DFT results

tetragonal RbVO₃ (rubidium metavanadate) (space group P4mm) by r2SCAN+rVV10 → mean atomic volume 14.3 Å³/atom [experimental value: RbVO3 (Pbcm): volume = 17.18 Å³/atom (diffraction)]
tetragonal SnHgAg₂S₄ (space group I-4) by r2SCAN+rVV10 → mean atomic volume 24.4 Å³/atom
Sr2FeO3Br (space group P4/nmm) by r2SCAN+rVV10 → mean atomic volume 16.6 Å³/atom [experimental value: volume = 16.72 Å³/atom (diffraction)]
Cs3Er2Sb3 (space group Pmmn) by DFT (r2SCAN) → mean atomic volume 44.3 Å³/atom
monoclinic Na₃H₆B (space group Cc) by DFT (r2SCAN) → mean atomic volume 12.7 Å³/atom
hexagonal Ga₂Np (space group P6/mmm) by DFT (r2SCAN) → mean atomic volume 21.7 Å³/atom
SnI2 (space group Pnma) by r2SCAN+rVV10 → mean atomic volume 38.6 Å³/atom
LiLuO2 (space group R-3m) by PBE0 → mean atomic volume 11.6 Å³/atom
Y2Fe15Al2 (space group R-3m) by DFT (r2SCAN) → mean atomic volume 14.0 Å³/atom
orthorhombic SnCu₂Cs₂Se₄ (space group C222) by hybrid DFT (HSE06) → mean atomic volume 29.1 Å³/atom
FeCl2 (space group P21/c) by r2SCAN+rVV10 → mean atomic volume 21.0 Å³/atom [experimental value: FeCl2 (R-3m): volume = 21.91 Å³/atom (diffraction)]
MnP2O7 (space group P21) by r2SCAN+rVV10 → mean atomic volume 11.7 Å³/atom
UTiO5 (space group Pma2) by r2SCAN+rVV10 → mean atomic volume 13.2 Å³/atom
In2CrAsTe3 (space group R3m) by DFT (r2SCAN) → mean atomic volume 30.7 Å³/atom
rhombohedral Au₃Ba₈ (space group R-3m) by DFT (r2SCAN) → mean atomic volume 53.8 Å³/atom
monoclinic InBi₃Se₆ (space group P2₁/m) by r2SCAN+rVV10 → mean atomic volume 28.2 Å³/atom
monoclinic VCaK₂Cl₆ (space group P2₁/c) by DFT (PBE) → mean atomic volume 26.8 Å³/atom
spinel Sn₂GeN₄ by DFT (r2SCAN) → mean atomic volume 12.0 Å³/atom
orthorhombic GaGdH (space group Cmcm) by DFT (r2SCAN) → mean atomic volume 16.3 Å³/atom
cubic AuLaO (space group P2₁3) by r2SCAN+rVV10 → mean atomic volume 21.8 Å³/atom
orthorhombic NaGdC₂O₆ (space group Pmc2₁) by DFT (r2SCAN) → mean atomic volume 11.1 Å³/atom
cubic Li₂BeH₄ (lithium tetrahydroberyllate) (space group Fd-3m) by DFT (r2SCAN) → mean atomic volume 7.4 Å³/atom [experimental value: Li2BeH4 (P21/c): volume = 8.76 Å³/atom (293 K, diffraction)]
CaLa2Co6 (space group I41/amd) by DFT (PBE) → mean atomic volume 16.2 Å³/atom
LiBi3O4I2 (space group Cmcm) by r2SCAN+rVV10 → mean atomic volume 20.6 Å³/atom
SrBe2N2 (space group I4/mcm) by hybrid DFT (HSE06) → mean atomic volume 11.8 Å³/atom [experimental value: volume = 11.93 Å³/atom (diffraction)]
monoclinic Bi₂Li₈O₇ (space group Cm) by DFT (r2SCAN) → mean atomic volume 11.9 Å³/atom
cubic Al₃K₄Si₃O₁₂Br (space group P-43n) by DFT (r2SCAN) → mean atomic volume 17.6 Å³/atom
tetragonal PtCs₂Cl₂F₄ (space group I4/mmm) by r2SCAN+rVV10 → mean atomic volume 21.7 Å³/atom
orthorhombic CuPb₂O₃ (space group Ibam) by r2SCAN+rVV10 → mean atomic volume 17.8 Å³/atom
monoclinic TlCu₂C₃N₃ (space group Cm) by DFT (r2SCAN) → mean atomic volume 17.5 Å³/atom
orthorhombic Lu₂O₃ (lutetium oxide) (space group Pnma) by r2SCAN+rVV10 → mean atomic volume 11.8 Å³/atom [experimental value: Lu2O3 (I213): volume = 14.02 Å³/atom (diffraction)]
tetragonal ScPaC₂ (space group I4₁/amd) by DFT (r2SCAN) → mean atomic volume 15.1 Å³/atom